Calculations on α-Ga2O3 (R-3c) (at 3 GPa) with GFN1-xTB (tight binding) yield a volume per atom of 10 Å3/atom. When Ga2O3 (C2/m) at ambient pressure is measured, the volume is 10.44 Å³/atom (273 K, diffraction).

Calculations on tetragonal TiNbC2 (P4/mmm) with PET-OMAD-S (machine-learned potential) yield a volume per atom of 10 Å3/atom.

With PET-OMAD-S (machine-learned potential), we obtain for B2 RuGa (Pm-3m) a volume per atom of 13 Å3/atom. In experiments on RuGa (Pm-3m), the volume is 13.64 Å³/atom (diffraction).

Calculations on LiInO2 (I41/amd) (-1% biaxial strain in the (001) plane) with PET-OMAD-S (machine-learned potential) yield a volume per atom of 11 Å3/atom.

Calculations on LaN2 (Fm-3m) with rSCAN yield a volume per atom of 16 Å3/atom.

With DFT-PBEsol, we obtain for cubic YPt2Sn (Fm-3m) a volume per atom of 19 Å3/atom.

With DFT-PBEsol, we obtain for trigonal Mo2NbCN2 (P3m1) a volume per atom of 10 Å3/atom.

With PET-OMAD-S (machine-learned potential), we obtain for cubic Ba3Li (Fm-3m) a volume per atom of 48 Å3/atom.